Compound	Symmetry	Case	experiment	Functional	Result
β-magnesium chloride	P-3m1, #164	-	a = 3.641, c = 5.927 Å (diffraction); MgCl2 (R-3m): density 2.325 g/cm³ (298 K)	rev-vdW-DF2	lattice parameter a 3.632 angstrom; lattice parameter c 5.810 angstrom; density ρ 2.382 g cm⁻³; mean nearest-neighbour distance 2.507 angstrom; mean spacing of neighbouring layers 5.809 angstrom
Cd1 Mg2 O4 Zn1	Pm, #6	-	-	DFT-r2SCAN	lattice parameter a 5.317 angstrom; unit-cell edge length b 3.322 angstrom; lattice parameter c 5.830 angstrom
S1 Ta1 Te1	I-4m2, #119	-	-	DFT-r2SCAN	lattice parameter a 7.491 angstrom; lattice parameter c 10.59 angstrom
ordered SnS1.5Se0.5	P3m1, #156	S-site Br (Br_S) (site 2 of 3), biaxial ε∥ = -1% on (0001), 8.33% Br	-	PBE+D3(BJ)	lattice parameter a 3.669 angstrom; lattice parameter c 12.02 angstrom; mean dopant-site bond length (CN = 3) 2.851 angstrom; relative change in volume per atom 1.956 %
C1 Ca2 P2 Sc2	P-6m2, #187	P-site Ge (Ge_P), 25% Ge-doped	-	DFT-r2SCAN	lattice parameter a 3.922 angstrom; lattice parameter c 11.86 angstrom; mean dopant-site bond length (CN = 7) 3.002 angstrom; relative change in volume per atom 1.607 %
ordered Rb0.5Li0.5F	C2/c, #15	-	a = 5.83, b = 11.16, c = 7.86 Å (diffraction, on the paper's own axes)	DFT-PBEsol	lattice parameter a 5.788 angstrom; unit-cell edge length b 11.10 angstrom; lattice parameter c 7.783 angstrom; density ρ 3.487 g cm⁻³; mean nearest-neighbour distance 2.075 angstrom; β (conventional cell) 96.44 degrees
ordered Mg0.6Zn0.4O	C2/m, #12	-	-	DFT-PBEsol	lattice parameter a 9.942 angstrom; unit-cell edge length b 2.998 angstrom; lattice parameter c 7.329 angstrom
Al2 In4 P3 Sb3	P3m1, #156	-	-	DFT-PBEsol	lattice parameter a 4.299 angstrom; lattice parameter c 21.09 angstrom
ordered W0.8Mo0.2	Fmmm, #69	-	-	DFT-PBE	lattice parameter a 3.177 angstrom; unit-cell edge length b 4.499 angstrom; lattice parameter c 22.49 angstrom; density ρ 17.18 g cm⁻³; mean nearest-neighbour distance 2.751 angstrom; shortest nearest-neighbor distance 2.748 angstrom
CoNi3Si8	Cmmm	Fe substituting for Ni (site 1 of 2), 1 in 6	-	DFT-PBEsol	lattice parameter a 7.557 angstrom; unit-cell edge length b 10.69 angstrom; lattice parameter c 3.779 angstrom; mean dopant-site bond length (CN = 8) 2.283 angstrom; relative change in volume per atom -0.576 %
GeSiO4	Pmn21	-	-	DFT (LDA)	lattice parameter a 2.766 angstrom; unit-cell edge length b 8.574 angstrom; lattice parameter c 4.262 angstrom; density ρ 5.412 g cm⁻³; mean nearest-neighbour distance 1.800 angstrom; shortest nearest-neighbor distance 1.779 angstrom
bcc Fe	Im-3m	-	a = 2.866 Å (bcc, bulk), density 7.87 g/cm³ (α, bcc, 298 K)	DFT-PBE	lattice parameter a 2.833 angstrom; density ρ 8.153 g cm⁻³; mean nearest-neighbour distance 2.454 angstrom; shortest nearest-neighbor distance 2.454 angstrom
NbRu3	P4/mmm	Ni substituting for Ru (site 2 of 2), under -1.6% of biaxial strain in the (001) plane, 1 in 24	-	DFT-PBEsol	lattice parameter a 3.788 angstrom; lattice parameter c 3.903 angstrom; mean dopant-site bond length (CN = 12) 2.687 angstrom; relative change in volume per atom -0.401 %
Cd2 Hg1 S4 Zn1	P3m1, #156	S-site As (As_S) (next to 3 Cd and 1 Hg), 6.25% As-doped	-	DFT-PBEsol	lattice parameter a 4.033 angstrom; lattice parameter c 13.44 angstrom; mean dopant-site bond length (CN = 4) 2.543 angstrom; relative change in volume per atom 0.509 %
hcp gold	-	-	a = 2.9, c = 4.88 Å (diffraction)	DFT-PBE	lattice parameter a 2.913 angstrom; lattice parameter c 4.905 angstrom
ordered CaTe0.5Se0.5	P4/mmm, #123	Se-site As (As_Se) (site 1 of 3), 1 in every 8 substituted	-	DFT-PBEsol	lattice parameter a 4.320 angstrom; lattice parameter c 24.34 angstrom; mean dopant-site bond length (CN = 6) 3.015 angstrom; relative change in volume per atom -0.006 %
ordered Ge0.25Si0.75	P3m1, #156	-	-	DFT-PBEsol	lattice parameter a 3.870 angstrom; lattice parameter c 19.19 angstrom
O4 Ru1 W1	Cmmm, #65	-	-	DFT-PBEsol	lattice parameter a 6.768 angstrom; unit-cell edge length b 6.844 angstrom; lattice parameter c 2.783 angstrom; density ρ 8.989 g cm⁻³; mean nearest-neighbour distance 1.959 angstrom; shortest nearest-neighbor distance 1.927 angstrom
N4 Nb2 Ta1 Ti1	P3m1, #156	Ta-site Sb (Sb_Ta), 1 in every 4 substituted	-	DFT-r2SCAN	lattice parameter a 2.976 angstrom; lattice parameter c 11.03 angstrom; mean dopant-site bond length (CN = 6) 2.355 angstrom; relative change in volume per atom 2.037 %
hexagonal-diamond Ge	P63/mmc	Si substituting for Ge, 1 in 36	-	DFT-PBEsol	lattice parameter a 4.001 angstrom; lattice parameter c 6.601 angstrom; mean dopant-site bond length (CN = 4) 2.420 angstrom; relative change in volume per atom -0.386 %
As1 Cd1 Pt5	P4/mmm, #123	-	-	DFT-PBE	lattice parameter a 4.018 angstrom; lattice parameter c 7.284 angstrom
Al1 As1 In2 P2	P-3m1, #164	-	-	DFT (LDA)	lattice parameter a 3.761 angstrom; lattice parameter c 9.405 angstrom
N2 V1 W1	P-3m1, #164	-	-	DFT-PBE	lattice parameter a 2.815 angstrom; lattice parameter c 5.540 angstrom; density ρ 11.48 g cm⁻³; mean nearest-neighbour distance 2.112 angstrom; shortest nearest-neighbor distance 2.088 angstrom
strontium carbide-II	-	-	a = 7.045, b = 4.468, c = 7.684 Å (powder X-ray diffraction, on the paper's own axes)	DFT-r2SCAN	lattice parameter a 7.048 angstrom; unit-cell edge length b 4.461 angstrom; lattice parameter c 7.716 angstrom